{"formula": "α-elemental iron", "xc": "DFT (PBEsol)", "elastic modulus C12 [GPa]": 168.4, "elastic modulus C44 [GPa]": 121.7, "highest spin moment of any atom [μB]": 2.103, "expt.": "C12 = 135 GPa (bcc), C44 = 116 GPa (bcc, 250 K), ordered moment = 2.22 μB (bcc, for Fe, polarised neutron diffraction)"}
{"formula": "beta-cobalt metal", "xc": "DFT (LDA)", "elastic modulus C12 [GPa]": 220.1, "elastic modulus C44 [GPa]": 182.3, "highest spin moment of any atom [μB]": 1.618, "polycrystalline Poisson's ratio ν (Hill average)": 0.295, "speed of sound (longitudinal, polycrystalline) [km s⁻¹]": 6.787, "transverse acoustic velocity vT in polycrystalline form [km s⁻¹]": 3.662, "expt.": "C12 = 160 GPa (298 K), C44 = 92 GPa (298 K), Poisson's ratio = 0.337 (β (fcc), 298 K); Co (P63/mmc): longitudinal speed of sound = 5.732 km/s, transverse speed of sound = 3.1 km/s (293 K); Co (cubic close-packed (fcc), nanocrystalline, Fm-3m): ordered moment = 1.8 μB (film, 21.6 nm, for Co, 300 K, SQUID magnetometry)"}
{"formula": "face-centered cubic nickel", "xc": "DFT (r2SCAN)", "elastic modulus C12 [GPa]": 169.7, "elastic modulus C44 [GPa]": 137.8, "highest spin moment of any atom [μB]": 0.767, "polycrystalline Poisson's ratio ν (Hill average)": 0.294, "speed of sound (longitudinal, polycrystalline) [km s⁻¹]": 6.140, "transverse acoustic velocity vT in polycrystalline form [km s⁻¹]": 3.318, "expt.": "C12 = 150 GPa (rounded values), C44 = 124.7 GPa (cubic, single crystal, 298 K), ordered moment = 0.6 μB (fcc, for Ni, 0 K, neutron diffraction), Poisson's ratio = 0.3 (fcc), longitudinal speed of sound = 5.63 km/s (polycrystal, 293 K), transverse speed of sound = 3105 m/s (fcc, polycrystal)"}
{"formula": "manganese monotelluride (MnTe)", "sg": "Fm-3m", "xc": "DFT (r2SCAN)", "elastic modulus C12 [GPa]": 32.38, "elastic modulus C44 [GPa]": 29.06, "highest spin moment of any atom [μB]": 4.602, "polycrystalline Poisson's ratio ν (Hill average)": 0.263, "speed of sound (longitudinal, polycrystalline) [km s⁻¹]": 3.945, "transverse acoustic velocity vT in polycrystalline form [km s⁻¹]": 2.236, "expt.": "MnTe (NiAs type, P63/mmc): ordered moment = 5 μB (for Mn); MnTe (hexagonal, P63/mmc): longitudinal speed of sound = 3.32 km/s (306 K, in 40 kOe magnetic field), transverse speed of sound = 1.83 km/s (81 K, in 40 kOe magnetic field)"}
{"formula": "WFe2Al", "sg": "Fm-3m", "case": "on the lattice of NbFe2Al", "xc": "DFT (PBE)", "elastic modulus C12 [GPa]": 203.4, "elastic modulus C44 [GPa]": 121.2, "highest spin moment of any atom [μB]": 0.566, "polycrystalline Poisson's ratio ν (Hill average)": 0.383}
{"formula": "L12 VPt3", "xc": "DFT (r2SCAN)", "elastic modulus C12 [GPa]": 191.5, "elastic modulus C44 [GPa]": 143.2, "highest spin moment of any atom [μB]": 1.683, "polycrystalline Poisson's ratio ν (Hill average)": 0.296, "speed of sound (longitudinal, polycrystalline) [km s⁻¹]": 4.792, "transverse acoustic velocity vT in polycrystalline form [km s⁻¹]": 2.579, "expt.": "VPt3 (phase not stated): ordered moment = 1 μB (for V, 1.7 K, atomically ordered)"}
{"formula": "Pd3Fe", "sg": "Pm-3m", "case": "on the lattice of Ni3Fe", "xc": "DFT (PBEsol)", "elastic modulus C12 [GPa]": 609.3, "elastic modulus C44 [GPa]": 308.0, "highest spin moment of any atom [μB]": 2.760, "polycrystalline Poisson's ratio ν (Hill average)": 0.364, "speed of sound (longitudinal, polycrystalline) [km s⁻¹]": 8.052, "transverse acoustic velocity vT in polycrystalline form [km s⁻¹]": 3.719, "expt.": "unstrained Pd3Fe (Cu3Au type, Pm-3m): ordered moment = 2.72 μB (for Fe, ordered state)"}
{"formula": "Heusler MnCo2Si", "sg": "Fm-3m", "xc": "DFT (PBEsol)", "elastic modulus C12 [GPa]": 195.3, "elastic modulus C44 [GPa]": 160.0, "highest spin moment of any atom [μB]": 2.848, "polycrystalline Poisson's ratio ν (Hill average)": 0.292, "speed of sound (longitudinal, polycrystalline) [km s⁻¹]": 7.263, "transverse acoustic velocity vT in polycrystalline form [km s⁻¹]": 3.939, "expt.": "ordered moment = 3.6 μB (L21, for Mn)"}
{"formula": "TaCo2Al", "sg": "P4/mmm", "xc": "DFT (r2SCAN)", "elastic modulus C12 [GPa]": 102.7, "elastic modulus C13 [GPa]": 150.6, "elastic modulus C33 [GPa]": 300.8, "elastic modulus C44 [GPa]": 127.2, "highest spin moment of any atom [μB]": 1.180, "polycrystalline Poisson's ratio ν (Hill average)": 0.274, "expt.": "TaCo2Al (Fm-3m): ordered moment = 0.75 μB (for Co)"}
{"formula": "Fe2SbTe", "sg": "P-6m2", "xc": "DFT (PBEsol)", "elastic modulus C12 [GPa]": 73.41, "elastic modulus C13 [GPa]": 84.20, "elastic modulus C33 [GPa]": 250.7, "elastic modulus C44 [GPa]": 84.15, "highest spin moment of any atom [μB]": 1.226, "polycrystalline Poisson's ratio ν (Hill average)": 0.259}
{"formula": "L12 Pt3Fe", "sg": "Pm-3m", "xc": "DFT (PBE)", "remark": "not the ground state", "elastic modulus C12 [GPa]": 186.6, "elastic modulus C44 [GPa]": 99.47, "highest spin moment of any atom [μB]": 3.259, "polycrystalline Poisson's ratio ν (Hill average)": 0.340, "speed of sound (longitudinal, polycrystalline) [km s⁻¹]": 4.326, "transverse acoustic velocity vT in polycrystalline form [km s⁻¹]": 2.128, "expt.": "ordered moment = 3.3 μB (for Fe, neutron diffraction)"}
{"formula": "MoCo3", "sg": "Pm-3m", "xc": "DFT (PBEsol)", "elastic modulus C12 [GPa]": 209.4, "elastic modulus C44 [GPa]": 190.6, "highest spin moment of any atom [μB]": 0.205, "polycrystalline Poisson's ratio ν (Hill average)": 0.269, "speed of sound (longitudinal, polycrystalline) [km s⁻¹]": 6.982, "transverse acoustic velocity vT in polycrystalline form [km s⁻¹]": 3.924}